crystal, space group, case, functional, result, lab value
LaYAg2, Fm-3m, -, HSE06, density of states within about 0.4 eV of the Fermi level 0.641 states/eV per atom, -
CaAsH, R3m, -, BLYP, hole mass (harmonic mean over directions) 0.263 m_e, -
L12 TiZn3, Pm-3m, -, r²SCAN, density of states within about 0.4 eV of the Fermi level 0.693 states/eV per atom, -
Sr3MgSe2S2, P4mm, 2/2 superlattice, GLLB-SC, mean electron effective mass 0.45 electron masses, -
PbFCl-type LaSeF, -, -, HSE06, calculated band gap 1.96 eV, band gap = 2.2 eV
MoPt3, Pm-3m, -, HSE06, density of states within about 0.4 eV of the Fermi level 0.524 states/eV per atom; spin polarisation near the Fermi level 62.24 %; largest spin moment on one atom 1.843 μB, -
alpha-Ta2C, P-3m1, -, RPA@r²SCAN, formation energy -0.70 eV per atom, formation enthalpy = -202.92 kJ/mol (298 K)
3R-NbSe2, R3m, -, rev-vdW-DF2, density of states within about 0.4 eV of the Fermi level 0.739 states/eV per atom, -
Rb4ZnCdPbSn, Cm, -, r²SCAN, hole mass (harmonic mean over directions) 0.994 m_e, -
TiSnO4, P2/c, 1 + 1 superlattice, r²SCANh, onset of strong absorption (10 per μm) 4.497 eV; reflectance at 589 nm 14.68 %; refractive index at 589 nm 2.242; extinction coefficient at 589 nm 0.000; refractive index at 193 nm 2.175; extinction coefficient at 193 nm 1.038, -
Sc4Mn2Fe2Si3Ge, Pm, 2/2 superlattice, PET-OMat-S (machine-learned potential), formation energy -0.62 eV per atom, -
Pt2Mg3Ag3, R-3m, 1 + 1 superlattice, PET-OMat-S (machine-learned potential), shear modulus (Hill average) 37.78 GPa; Young's modulus (Hill average) 100.0 GPa; Poisson's ratio (Hill average) 0.324; longitudinal speed of sound in a polycrystal 3.903 km/s; transverse speed of sound in a polycrystal 1.992 km/s; elastic Debye temperature 257.6 K, -